DFT results

| Crystal | Symmetry | Case | Functional | Result | lab value |
|---|---|---|---|---|---|
| orthorhombic lanthanum gallate | - | structure relaxed at the r²SCAN level | G₀W₀@HSE06 | calculated smallest direct gap 6.49 eV | band gap = 4.4 eV (orthorhombic perovskite) |
| Ag2Y | No. 139 | - | r2SCAN | V/N 21 Å3/atom | - |
| pyrite-type SiP2 | Pa-3 | - | HSE06 | V/N 15 Å3/atom | volume = 15.36 Å³/atom (diffraction) |
| Mn2BaSb2 | No. 139 | - | r2SCANh | calculated smallest direct gap 1.29 eV | band gap = 0.41 eV (tetragonal ThCr2Si2-type, four-probe electrical resistivity) |
| Cs3Sb2Br9 | P-3m1 | - | BEEF-vdW | ΔH_f -1.3 eV atom⁻¹ | - |
| yttrium hexaboride | No. 221 | - | r2SCAN+rVV10 | v_L 8.90 km s⁻¹; shear wave velocity 4.81 km s⁻¹; θ_D 683 K | Debye temperature = 570 K (diffraction, x-ray) |
| CsCl-type GaRu | - | - | PBEsol | spin moment per Ru atom 0.00 μB | - |
| NaCl-type calcium telluride | - | - | r2SCAN | ΔH_f -1.9 eV atom⁻¹ | formation enthalpy = -65 kcal/mol (NaCl type, 298 K) |